1. tetragonal CoCuO4 in I41md, on the lattice of IrCuO4: PET-OMat-S (machine-learned potential) bulk modulus B 85 GPa
2. monoclinic Sn2VSe5S in Cm: PBEsol+SOC DOS within ~0.2 eV of EF 0.513 states/eV per atom, max. atomic spin moment ms 1.113 μB, maximum absolute local orbital moment 0.029 μB
3. trigonal Pb2MnO3 in P-3m1: DFT (PBEsol) volume per atom 14.4 Å^3/atom
4. tetragonal LiLa2AgO2S2 in P-4m2: r2SCAN meta-GGA calculated minimum vertical band gap 2.752 eV
5. SnS2, 2D form, -2.4% biaxial strain in its plane: HSE06@PBE calculated energy band gap 2.37 eV
6. monoclinic Sc2In2P3F3 in C2, +3% uniaxial strain along [010]: HSE06 hybrid DFT calculated minimum vertical band gap 1.434 eV, strain energy Es 2.531 meV per atom, σ_uniaxial (tensile > 0) 1.437 GPa
7. monoclinic HfGa2F8 in C2/m: GW (G₀W₀@r2SCAN) calculated minimum vertical band gap 7.323 eV
8. Au6PNbS8 in P-4m2: r2SCAN meta-GGA calculated energy band gap 0.29 eV
9. Cd6HgS3Te4 in R3m: PET-MAD-S 1.6 (machine-learned potential) enthalpy of formation -0.58 eV per atom
10. trigonal Pd2In3 in P-3m1, +2.4% biaxial strain in the (0001) plane: r2SCAN meta-GGA (remark: doubtful) strain energy Es 12.56 meV per atom
11. tetragonal Ce2Ir3PdSi4 in P-4m2, at 2.5 GPa: r2SCAN meta-GGA (remark: doubtful) volume per atom 17.1 Å^3/atom
12. cubic Fe3Ge in Fm-3m: WC magnetization M 1.29 μ_B/atom [measured: saturation moment per atom = 1.323 μB (saturation magnetisation)]
13. UCo4Al in F-43m: MACE-MPA-0 (machine-learned potential) enthalpy of formation -0.22 eV per atom
14. ZrCoPtAl in F-43m: DFT (PBEsol) enthalpy of formation -0.72 eV per atom
15. hexagonal HfN in P63/mmc, -1.5% uniaxial strain along [0001]: r2SCAN meta-GGA a 3.152 Å, c-axis length 5.346 Å, theoretical density 13.90 g/cm³, nearest-neighbor distance averaged over all atoms 2.258 Å, min. Hf–1NN distance 2.258 Å, longest Hf bond length in the first coordination shell 2.258 Å [measured: unstrained HfN (fcc, Fm-3m): density = 13.84 g/cm³ (theoretical density)]
16. tetragonal Co8Al in I4/mmm, spins ferromagnetic: DFT (PBEsol) a 7.409 Å, c-axis length 3.474 Å, theoretical density 8.681 g/cm³, nearest-neighbor distance averaged over all atoms 2.392 Å
17. anti-CdI2-type Ti2O, +4.5% shear strain between [0001] and [1-100]: GFN1-xTB (tight binding) DOS within ~0.2 eV of EF 2.298 states/eV per atom, Fermi velocity averaged over the Fermi surface 0.786 10⁵ m/s, strain energy Es 5.923 meV per atom, shear stress τ 3.360 GPa
18. Rh5Cu2 in Immm: HSEsol calculated energy band gap 0.00 eV
19. tetragonal TaCr2Ga in P4/mmm: WC magnetization M 0.54 μ_B/atom
20. Sc5Ga3N8 in Cmm2: PET-OMat-S (machine-learned potential) (remark: without LO-TO splitting) highest Γ-point phonon frequency 666 1/cm
21. Na3Ba3Sb2Bi in P-62m, at 3 GPa: r2SCAN meta-GGA mh* (harmonic average over directions) 0.264 mₑ
22. orthorhombic VPd2 in Immm, +2% biaxial strain in the (010) plane, other dimensions held: PET-MAD-S 1.6 (machine-learned potential) strain energy Es 12.07 meV per atom, mean in-plane stress (negative in compression) 6.582 GPa
23. trigonal Ga6P2AsSb3 in P3m1: rMGGAC photon energy at which the absorption coefficient reaches 10 μm⁻¹ 2.762 eV, spectral reflectance at 589 nm 30.79 %, RI at 589 nm 3.492, optical constant k at λ = 589 nm 0.064, RI at 193 nm 1.350, optical constant k at λ = 193 nm 2.715
24. Sn3CdS4 in P-43m: TASK electron effective mass m* 0.38 mₑ